{"formula": "hexagonal zirconium nickel antimonide Zr6NiSb2", "sg": "P-62m, hexagonal", "xc": "r²SCAN", "G-modulus [GPa]": 67, "E [GPa]": 170}
{"formula": "La3In2", "sg": "Immm", "case": "(001) surface", "xc": "r²SCAN", "workfunction [eV]": 2.27}
{"formula": "ferrous pseudobrookite (iron dititanate)", "xc": "r2SCAN+U", "average volume per atom [Å3/atom]": 11.6, "measured": "volume 11.62 Å³/atom (diffraction)"}
{"formula": "cubic intermetallic MnIr7", "sg": "Fm-3m, cubic", "case": "(1 1 1) facet", "xc": "RPBE", "E_ad of H using RPBE [eV]": -0.41, "ΔE_CO* (RPBE) [eV]": -1.888, "E_ads(H) − E_ads(CO) (RPBE) [eV]": 1.48}
{"formula": "orthorhombic zinc silicon nitride", "sg": "Pna2_1, orthorhombic", "case": "(1 0 0) facet", "xc": "r2SCAN+rVV10", "electron affinity (semilocal DFT) [eV]": 2.59, "semi-local DFT ionization potential (IP) [eV]": 6.47}
{"formula": "orthorhombic titanium tungsten boride TiW3B4", "sg": "Pmm2, orthorhombic", "case": "(0 0 1) facet", "xc": "r²SCAN", "γ_surf [J/m2]": 2.95}
{"formula": "monoclinic AsSbSe3", "sg": "P2_1/c, monoclinic", "xc": "HSE06", "computed band gap [eV]": 1.71}
{"formula": "orthorhombic cesium silver tantalum sulfide Cs2AgTaS4", "sg": "Fddd, orthorhombic", "xc": "G₀W₀@r2SCAN (with r2SCAN's spin-orbit coupling added)", "smallest direct bandgap in single-shot GW (G₀W₀) with spin–orbit effects [eV]": 4.39, "computed energy difference between the lowest direct and fundamental quasiparticle gaps (G₀W₀ including spin–orbit coupling) [eV]": 0.21}
{"formula": "tetragonal barium calcium tungstate", "sg": "I4/m, tetragonal", "xc": "r²SCAN", "average volume per atom [Å3/atom]": 14.8, "measured": "volume 14.81 Å³/atom (diffraction)"}
{"formula": "orthorhombic barium bismuth iron selenide Ba2BiFeSe5", "sg": "Pnma, orthorhombic", "xc": "r2SCAN+rVV10", "average volume per atom [Å3/atom]": 29.4}
{"formula": "rhombohedral bismuth", "sg": "R-3m, rhombohedral", "case": "(01-15) facet", "xc": "r²SCAN", "workfunction [eV]": 4.20, "measured": "Bi (R-3m): work function 4.31 eV (298 K, photoelectric)"}
{"formula": "monoclinic AsCu3S3Se", "sg": "Cm, monoclinic", "xc": "HSE06", "net magnetic moment μ [μB/atom]": 0.00}